Simulation summary

PBEsol predicts that NiTi (P31m) (-2% uniaxial strain along [0001]) has an atomic volume of 13.0 Å³ per atom. Experiment gives unstrained NiTi (P21/m) a volume of 13.69 Å³/atom (diffraction).

TPSS predicts that triclinic Mn$_2$Cd$_2$SSe$_3$ (P1, #1) (-1.2% axial strain in the [001] direction) has a largest local spin magnetic moment μ$_{spin}$ of 4.300 Bohr magnetons.

r2SCAN+rVV10 gives orthorhombic molybdenum trisulfide (MoS$_3$) (Pnma, #62) ((001)-plane biaxial strain: -1.2%) a directional harmonic mean hole mass ⟨1/m$_h$*⟩⁻¹ of 1.072 m_e, a ΔE vs. the undeformed cell of 1.551 meV/atom and a mean biaxial stress (tension positive) of -0.745 GPa.

PBEsol predicts that monoclinic Cu$_3$Ir (C2/m, #12) ((001)-plane biaxial strain: +2%) has a density of states within about 0.2 eV of the Fermi energy of 0.670 states/eV per atom, a mean carrier speed at the Fermi energy of 3.769 10⁵ m/s, a ΔE vs. the undeformed cell of 5.619 meV/atom and a mean biaxial stress (tension positive) of 3.382 GPa.

r²SCAN gives Ba2Cu4Sn3Bi (P-4m2) (+1% biaxial strain in the (100) plane) a theoretical electronic band gap of 0.00 eV.

PET-MAD-S 1.6 (machine-learned potential) gives Mg3W2N6 (I4/mmm) an atomic volume of 11.9 Å³ per atom.

PBEsol predicts that Y₃MnAl₃SiGe (P6̄, No. 174) (FM) has a net magnetization of 0.19 μB/atom.

SevenNet-0 (machine-learned potential) predicts that tetragonal lithium aluminum telluride (LiAlTe$_2$) (I-42d, #122) has an atomic volume of 30.8 Å³ per atom.

vdW-DF3-opt2 predicts that trigonal MoHf$_2$SiC$_4$ (P3m1, #156) has an atomic volume of 13.7 Å³ per atom.

PBEsol+D3(BJ)-ATM predicts that cubic xenon (Xe) (Im-3m, #229) has an atomic volume of 56.6 Å³ per atom.

LDA gives tetragonal CoLuGe$_3$ (I4mm, #107) a theoretical electronic band gap of 0.00 eV.

HSE06+D3 gives orthorhombic C$_{13}$H$_{16}$Ru (P2$_1$2$_1$2$_1$, #19) (at p = 8 GPa) a longest C bond length in the first coordination shell of 1.477 Å and a (V − V$_0$)/V$_0$ of -23.15 %.

GLLB-SC gives γ-tellurium dioxide (P2$_1$2$_1$2$_1$, #19) ([010], [100] shear strain component = +2.25%) an electron effective mass of 0.79 m_e.

PBEsol gives BaCaBiBr (R-3m) (on the lattice of BaCaSbBr) a directional harmonic mean hole mass ⟨1/m$_h$*⟩⁻¹ of 1.687 m_e, a VRH shear modulus G of 13.34 GPa, a Hill Young's modulus E$_H$ of 35.23 GPa, a C11 of 49.52 GPa and a C12 of 29.12 GPa.

r²SCAN predicts that tetragonal NbTl$_2$O$_3$F (I4mm, #107) (remark: doubtful) has a shortest bond length from Nb to its first coordination sphere of 1.819 Å.

rev-vdW-DF2 predicts that Sb2Ga2SSe5 (Cm) (+1.5% uniaxial strain along [001]) has a ΔE vs. the undeformed cell of 0.918 meV/atom and a σ (uniaxial, tension positive) of 0.870 GPa.

r²SCAN predicts that trigonal Sn$_6$Au$_3$Pd (P3m1, #156) ((0001)-plane biaxial strain: -0.8%) (remark: doubtful: the average over energy may be far from the value at the Fermi level itself, and can even change the other way) has a density of states within about 0.2 eV of the Fermi energy of 0.397 states/eV per atom.

SevenNet-l3i5 (machine-learned potential) predicts that tetragonal TiTl$_2$FCl$_4$ (P4/mmm, #123) has a C44 of 5.92 GPa, a Hill-averaged Poisson ratio of 0.302, an aggregate compressional wave velocity V$_P$ of 2.553 km/s, an aggregate shear-wave velocity V$_S$ of 1.360 km/s and an elastic Debye temperature θ$_D$ of 147.6 K.

HSE06 gives cubic PbLa (Pm-3m, #221) an enthalpy of formation of -0.63 eV atom⁻¹.

r²SCAN predicts that rhombohedral CuCo$_3$W$_2$ (R-3m, #166) has an atomic volume of 12.4 Å³ per atom.

PBEsol+DMFT gives orthorhombic TiMoZrHfO$_8$ (P222, #16) (+1.6% axial strain in the [010] direction) a maximum PM-phase persistent d-shell moment of 1.777 Bohr magnetons and a largest unscreened (instantaneous) d-shell local moment of 2.135 Bohr magnetons.

MACE-MPA-0 (machine-learned potential) gives cubic Sc$_4$P$_3$Bi (Pm-3m, #221) an atomic volume of 20.9 Å³ per atom.

vdW-DF2 predicts that cubic Cu$_3$SrSi$_4$O$_{12}$ (Im-3, #204) has an atomic volume of 9.3 Å³ per atom.

RPA@r2SCAN predicts that cubic palladium silicide (Pd$_2$Si) (Fm-3m, #225) (remark: doubtful: it includes the strain energy of another functional's geometry) has an enthalpy of formation of -0.55 eV atom⁻¹. As measured, Pd2Si (P-62m) has a formation enthalpy of -240 kJ/mol (298 K).

PET-MAD-S 1.6 (machine-learned potential) predicts that monoclinic Be$_2$Ge$_2$P$_3$Bi (C2, #5) (remark: without LO-TO splitting) has an ω$_{max}$(Γ) of 574 cm-1.

B3LYP gives tetragonal ZnNa$_2$GeTe$_4$ (I-4, #82) a theoretical minimum vertical band gap of 2.355 eV.

MACE-MPA-0 (machine-learned potential) predicts that rhombohedral AgK$_2$Cs$_3$Sb$_2$ (R-3m, #166) has an enthalpy of formation of -0.42 eV atom⁻¹.

r2SCAN+D3(BJ) gives cubic AuMgSb (F-43m, #216) ((001) plane strained biaxially by +2%, remaining dimensions unchanged) a density of states within about 0.2 eV of the Fermi energy of 0.144 states/eV per atom.

DD-PBE0 predicts that monoclinic C$_2$HgN$_2$Te$_2$ (C2/m, #12) has a theoretical electronic band gap of 2.55 eV.

r2SCAN+rVV10 predicts that Li2Si3O7 (Pbcm) (+1.6% uniaxial strain along [100], other dimensions held) (remark: doubtful) has a directional harmonic mean hole mass ⟨1/m$_h$*⟩⁻¹ of 4.550 m_e.

PBEsol gives tetragonal Fe$_5$Nb$_4$Ge (P4/mmm, #123) a density of states within about 0.2 eV of the Fermi energy of 0.797 states/eV per atom, a spin polarization near the Fermi level of 56.61 % and a largest local spin magnetic moment μ$_{spin}$ of 1.177 Bohr magnetons.

PBEsol predicts that TiCu6Al (Pmm2) has an atomic volume of 12.2 Å³ per atom.